DFT results

We ran vdW-DF3-opt1 on ZrTe (P4/nmm) (+2.4% biaxial strain in the (001) plane) and found that its E_strain is 16.08 meV atom⁻¹ and its mean in-plane stress σ∥ (positive = tensile) is 4.086 GPa. When V₂In (I4/mmm, #139) (+1.5% uniaxial strain along [001]) is calculated with DFT-PBEsol, the electron-phonon resistivity at 300 K is 16.6 μΩ·cm. When Sr₃Ca₃SnS₈ (R3̄m, #166) (+3% uniaxial strain along [11-20]) is calculated with DFT-PBEsol (remark: without LO-TO splitting), the ω_max(Γ) is 265 cm^-1. When CO₂ (Pnma, #62) (at 2 GPa) is calculated with rVV10, the volume per atom is 12.3 A^3/atom. In the lab, CO2 (Pa-3) at ambient pressure shows a volume of 14.82 Å³/atom (150 K, diffraction). We ran AM05 on Y₂Pt₃PdGa₂ (P3m1, #156) and found that its average DOS within approximately ±0.2 eV of the Fermi level is 0.502 states/eV per atom. When Pb₃Sn₂SeTe₄ (R3m, #160) is calculated with hybrid DFT (HSE06), the theoretical lowest direct bandgap is 0.532 eV and the harmonic average of the effective mass of holes over crystal directions is 0.092 mₑ. When TiS (P6₃/mmc, #194) (-2.4% biaxial strain in the (10-10) plane) is calculated with DFT (LDA), the lowest q = 0 optical phonon frequency ν_opt (minus sign if imaginary) is 271.9 cm^-1. When ZrSnSSe₃ (P3m1, #156) (at 1.5 GPa) is calculated with hybrid DFT (HSE06), the theoretical E_gap is 1.05 eV.